First-principles data

Within G0W0 with spin-orbit coupling, BeTe in F-43m is found to have a computed electronic band gap of 2.96 eV. Measurements on it find a band gap of 2.7 eV (zincblende).

Within a search for hops corrected in HSE06 (with a learned potential, which alone relaxed some or all structures), α-strontium metasilicate in C2/c (ion: Cu, by: interstitial, directions: 1) (remark: here with no correction for the supercell's size) is found to have a HSE06 diffusion barrier for interstitial copper along the most favourable path of 0.93 eV.

AgNiSn$_2$ in P-3m1 was studied in DFT (r2SCAN), where its volume equals 19.8 Å³/atom.

Within DFT (r2SCAN), barium selenate in I4$_1$/a is found to have a rigidity modulus of 24 GPa and a Young's modulus E of 64 GPa.

Within r2SCAN+U, Cr$_8$O$_{48}$Sc$_7$Te$_8$Y in P-1 is found to have a crystal density of 5.31 g/cm3 and a ΔE vs. competing phases of 22 meV atom⁻¹.

Within DFT (r2SCAN), dititanium nitride in Fd-3m is found to have a crystal density of 4.92 g/cm3, a ΔE vs. competing phases of 90 meV atom⁻¹, an E$_{coh}$ per atom of 6.09 eV/atom and a density of states at the Fermi level of 0.76 per eV per atom. As measured, Ti2N (P42/mnm) has a density of 4.91 g/cm³ (X-ray density).

Within DFT (r2SCAN), Sc6Zr2O in P-3m1 is found to have a bulk modulus B of 76 GPa.

The (0001) surface plane of CrK$_3$MnO$_8$ in R3m (non-spin-polarized) was studied in DFT (r2SCAN) (remark: may be polar), where its surface energy per unit area equals 0.33 J m⁻².

Within r2SCAN+rVV10, As$_3$Cd$_2$SbSn$_2$ in C2 is found to have a rigidity modulus of 24 GPa and a Young's modulus E of 62 GPa.

Within r2SCAN+rVV10, In$_9$Ni$_2$Rb in P6/mmm is found to have a volume of 23.7 Å³/atom.

The (331) surface plane of copper was studied in DFT (r2SCAN), where its surface energy per unit area equals 1.80 J m⁻². When Cu (Fm-3m) is measured, the mean surface energy is 1.65 J/m².

AlSSi in R-3m was studied in r2SCAN+D4, where its E$_f$ equals -0.68 eV/atom.

Within HSE06+D3, Cu2BeSnTe4 in I-4 is found to have a computed electronic band gap of 0.91 eV.

Within r2SCAN+rVV10, AuBr3 in P21/c is found to have a rigidity modulus of 6 GPa and a Young's modulus E of 16 GPa.

Within r2SCAN+rVV10, 6R-CaSi2 in R-3m is found to have a volume of 21.7 Å³/atom. Experiment gives CaSi2 (P-3m1) a volume of 22.25 Å³/atom (diffraction).

Within DFT (r2SCAN), Ni$_7$Ti in P-6m2 is found to have a bulk modulus B of 210 GPa.

Bi$_7$CdGe$_8$Te$_{20}$ in P3m1 was studied in r2SCAN+D4, where its total magnetic moment per atom equals 0.00 μB/atom.

Within r2SCAN+rVV10, farringtonite trimagnesium phosphate in P2$_1$/c is found to have a crystal density of 2.79 g/cm3, a ΔE vs. competing phases of 9 meV atom⁻¹ and an E$_{coh}$ per atom of 5.61 eV/atom. Experimentally, Mg3(PO4)2 (P21/c) has a density of 2.74 g/cm³ (monoclinic).

As$_2$CeLiPd$_2$ in P-3m1 was studied in DFT (r2SCAN), where its computed electronic band gap equals 0.00 eV.

The Zn$_{Si}$ defect in barium metasilicate in R-3m was studied in r2SCAN, against HSE06's band edges, where its trap depth of the deepest defect level, relative to the nearest band edge equals 1.36 eV.

The V$_{Tl}^{0}$ defect in SiTe$_3$Tl$_3$ in P-1 was studied in r2SCAN+rVV10, where its change in total cell magnetization due to one vacancy equals 0.00 μ_B.

Within DFT (r2SCAN), κ-BRe$_4$Zr$_9$ is found to have a rigidity modulus of 56 GPa and a Young's modulus E of 151 GPa.

Within DFT (r2SCAN), Cu$_3$O$_6$Pt in Cmmm is found to have a volume of 10.3 Å³/atom.

Within DFT (r2SCAN), AgC$_{27}$Si$_{26}$ in F-43m is found to have a volume of 10.5 Å³/atom.

Within r2SCAN+U+rVV10, vanadium(III) oxide chloride in Pmmn is found to have an energy barrier for interlayer sliding of 4.43 meV Å⁻².

Within DFT (r2SCAN), the Se$_{i}$ defect in NiSbZn in F-43m is found to have a total magnetic moment of the cell with one extra Se atom relative to the pristine cell of 0.00 μ_B.

Within r2SCAN0, Al$_{15}$CrO$_{48}$Y$_{16}$ in P-1 (remark: the magnetic order is undecided) is found to have a largest atomic magnetic moment of 2.41 μ_B and a magnetization of 0.04 T.

Within DFT (r2SCAN), WSiO5 in Pnma is found to have an E$_f$ of -2.56 eV/atom.

The (110) surface plane of dibromodichlorosilane in C2/c was studied in r2SCAN+rVV10, where its surface energy per unit area equals 0.09 J m⁻².

Interstitial Al in Sc2Te3 in Fddd was studied in a hydrogen-like model (on r2SCAN+rVV10's band mass) (remark: a hydrogen-like estimate), where its donor level below the CBM (HSE06) equals 0.01 eV.

Within r2SCAN+U, at the ground state's structure, strontium lanthanum gallate in P2$_1$2$_1$2$_1$ is found to have an estimated depth of the Ce³⁺ 5d level below the conduction band edge of -0.15 eV.

AlITe in Pnnm was studied in hybrid DFT (HSE06), where its E$_f$ equals -0.70 eV/atom.